TiCuAl$_{4}$ [Cmmm], iron substitutional on copper, substitution level 1/4 by DFT (PBEsol) => a-axis lattice constant 8.907 Å, b-axis length 11.06 Å, c 4.313 Å, average distance from the impurity site to the 10 nearest atoms 2.563 Å, lattice volume change on a per-atom basis -1.228 %
W$_{2}$Si$_{3}$Ge [Amm2] by DFT (PBE) => a-axis lattice constant 4.609 Å, b-axis length 4.610 Å, c 7.970 Å, ρ$_{calc}$ 10.29 g cm⁻³, average distance from each atom to its closest neighbor 2.627 Å, shortest nearest-neighbor distance 2.604 Å
InGaAlSb$_{3}$ [P1] by DFT (r2SCAN) => a-axis lattice constant 4.429 Å, b-axis length 7.307 Å, c 11.74 Å
tetragonal WSi$_{2}$ [I4/mmm] by DFT (PBEsol) => a-axis lattice constant 3.204 Å, c 7.820 Å, ρ$_{calc}$ 9.930 g cm⁻³, average distance from each atom to its closest neighbor 2.596 Å, shortest nearest-neighbor distance 2.590 Å; vs expt.: a = 3.212, c = 7.835 Å (MoSi2 type), density 9.8 g/cm³
YPtGa$_{3}$ [I$\bar{4}$m2], aluminum substitutional on gallium (5-fold site), substitution level 1/15 by DFT (PBEsol) => a-axis lattice constant 4.065 Å, c 10.79 Å, average distance from the impurity site to the 5 nearest atoms 2.484 Å, lattice volume change on a per-atom basis 0.266 %
CdSiH6 [R-3] by DFT (PBE) => a-axis lattice constant 5.076 Å, c 12.45 Å
AgZr$_{2}$ [I4/mmm] by DFT (PBE) => a-axis lattice constant 3.263 Å, c 12.11 Å, ρ$_{calc}$ 7.477 g cm⁻³, average distance from each atom to its closest neighbor 3.040 Å, shortest nearest-neighbor distance 3.040 Å; vs expt.: a = 3.246, c = 12.004 Å (diffraction)
Hf2ZrTiO8 [Pm], N substituting for O (site 1 of 8), 1 in 16 by DFT (PBE) => a-axis lattice constant 6.420 Å, b-axis length 4.009 Å, c 9.436 Å, average distance from the impurity site to the 3 nearest atoms 2.134 Å, lattice volume change on a per-atom basis 0.914 %
hcp In, substitutional vanadium impurity, substitution level 1/36 by DFT (PBE) => a-axis lattice constant 3.360 Å, c 5.542 Å, average distance from the impurity site to the 12 nearest atoms 3.261 Å, lattice volume change on a per-atom basis -1.937 %
CuPt-ordered AlGaAs2 [R3m] by DFT (PBEsol) => a-axis lattice constant 4.011 Å, c 19.65 Å, ρ$_{calc}$ 4.486 g cm⁻³, average distance from each atom to its closest neighbor 2.455 Å, Al–neighbour distance averaged over the 4 closest atoms 2.456 Å
ScGaAl$_{6}$N$_{8}$ [C2/m] by DFT (PBEsol) => a-axis lattice constant 9.215 Å, b-axis length 4.177 Å, c 8.230 Å
CdTe by DFT (PBEsol) => a-axis lattice constant 6.497 Å; vs expt.: a = 6.48 Å (β, cubic)
TiTaRu$_{2}$Al$_{2}$ [Pmm2], cobalt substitutional on ruthenium (next to 4 Al and 4 Ti), with 25% cobalt by DFT (PBEsol) => a-axis lattice constant 3.099 Å, b-axis length 4.278 Å, c 13.11 Å, average distance from the impurity site to the 8 nearest atoms 2.567 Å, lattice volume change on a per-atom basis -1.802 %
AgSnSe$_{2}$ [R$\bar{3}$m], gallium substitutional on tin, substitution level 1/7 by DFT (PBE) => a-axis lattice constant 4.035 Å, c 19.74 Å, average distance from the impurity site to the 6 nearest atoms 2.737 Å, lattice volume change on a per-atom basis -1.740 %
famatinite Cu$_{3}$SbS$_{4}$, arsenic substitutional on antimony, substitution level 1/4 by DFT (PBEsol) => a-axis lattice constant 5.318 Å, c 10.61 Å, average distance from the impurity site to the 4 nearest atoms 2.322 Å, lattice volume change on a per-atom basis -1.345 %
Cd$_{5}$ZnS$_{5}$Se [P2] by DFT (PBEsol) => a-axis lattice constant 5.781 Å, b-axis length 5.782 Å, c 9.132 Å
CoSi$_{2}$ [I4/mmm], gallium substitutional on silicon, (001)-oriented, in-plane biaxial strain of +1%, 1 of 16 sites doped by DFT (PBEsol) => a-axis lattice constant 3.804 Å, c 5.274 Å, average distance from the impurity site to the 4 nearest atoms 2.367 Å, lattice volume change on a per-atom basis 0.677 %
Sn$_{3}$S$_{5}$Se, iodine substitutional on sulfur (site 1 of 2) in a sheet, with 20% iodine by DFT (PBE) => a-axis lattice constant 6.632 Å, thickness excluding van der Waals radii 3.643 Å, average distance from the impurity site to the 3 nearest atoms 3.122 Å, areal strain based on area per atom 5.646 %
CdSe [Cmc2$_{1}$], arsenic substitutional on selenium, 12.5% As-doped, under -0.8% (11$\bar{2}$0) epitaxial strain by DFT (PBEsol) => a-axis lattice constant 4.316 Å, b-axis length 7.402 Å, c 6.975 Å, average distance from the impurity site to the 4 nearest atoms 2.574 Å, lattice volume change on a per-atom basis -0.429 %
GaAl [Aem2], cadmium substitutional on gallium, substitution level 1/16 by DFT (PBE) => a-axis lattice constant 4.587 Å, b-axis length 4.487 Å, c 7.878 Å, average distance from the impurity site to the 7 nearest atoms 2.822 Å, lattice volume change on a per-atom basis 0.997 %
TaW$_{3}$Si$_{8}$ [Cmmm], aluminum substitutional on silicon (next to 5 Si, 1 Ta and 4 W), substitution level 1/24 by DFT (PBEsol) => a-axis lattice constant 4.556 Å, b-axis length 7.926 Å, c 9.096 Å, average distance from the impurity site to the 10 nearest atoms 2.651 Å, lattice volume change on a per-atom basis 0.475 %
Ga$_{5}$PAs$_{4}$ [Cm] by DFT (r2SCAN) => a-axis lattice constant 6.883 Å, b-axis length 19.88 Å, c 3.974 Å
hexagonal H$_{2}$CdO$_{2}$, silver substitutional on cadmium, with 16.7% silver by PBE+D3(BJ) => a-axis lattice constant 3.542 Å, c 4.559 Å, average distance from the impurity site to the 6 nearest atoms 2.342 Å, lattice volume change on a per-atom basis -0.459 %
Cd$_{2}$AsPSe$_{6}$, ultrathin sheet by DFT (PBEsol) => a-axis lattice constant 6.512 Å, thickness excluding van der Waals radii 3.563 Å
GaAl2P2As [P3m1] by DFT (PBEsol) => a-axis lattice constant 3.913 Å, c 9.579 Å
Ge$_{2}$BiSb$_{3}$Te$_{8}$ [Cm] by rev-vdW-DF2 => a-axis lattice constant 27.76 Å, b-axis length 4.292 Å, c 7.444 Å, ρ$_{calc}$ 6.544 g cm⁻³, average distance from each atom to its closest neighbor 2.977 Å, β angle of the conventional unit cell 95.20 degrees
Mg$_{3}$S$_{2}$Te [P3m1], aluminum substitutional on magnesium (next to 1 S and 3 Te), substitution level 1/12 by DFT (r2SCAN) => a-axis lattice constant 4.161 Å, c 10.35 Å, average distance from the impurity site to the 4 nearest atoms 2.563 Å, lattice volume change on a per-atom basis -0.655 %
Ge3Sn [P21/m] by DFT (PBEsol) => a-axis lattice constant 6.874 Å, b-axis length 4.116 Å, c 7.253 Å, ρ$_{calc}$ 5.448 g cm⁻³, average distance from each atom to its closest neighbor 2.520 Å, β angle of the conventional unit cell 90.08 degrees
sulvanite-type Cu$_{3}$TaS$_{4}$, arsenic substitutional on sulfur, with 12.5% arsenic by DFT (r2SCAN) => a-axis lattice constant 5.512 Å, average distance from the impurity site to the 4 nearest atoms 2.447 Å, lattice volume change on a per-atom basis 0.943 %
NbFeP [F$\bar{4}$3m] by DFT (r2SCAN) => a-axis lattice constant 5.527 Å
ReMo3S6Se2 [Cm], Cl replacing S (ClS) (site 1 of 6), x_Cl = 16.7% by PBE+D3(BJ) => a-axis lattice constant 25.66 Å, b-axis length 3.147 Å, c 5.478 Å, average distance from the impurity site to the 3 nearest atoms 2.723 Å, lattice volume change on a per-atom basis 1.853 %
PdNi$_{3}$Si$_{4}$ [Pm] by DFT (PBE) => a-axis lattice constant 5.311 Å, b-axis length 3.371 Å, c 5.789 Å, β angle of the conventional unit cell 90.27 degrees